Simulation summary

At the optB86b-vdW level, YBi2O4Cl (space group P4/mmm) shows an average volume per atom of 16.7 Å³/atom. Experiment gives it a volume of 16.46 Å³/atom (diffraction).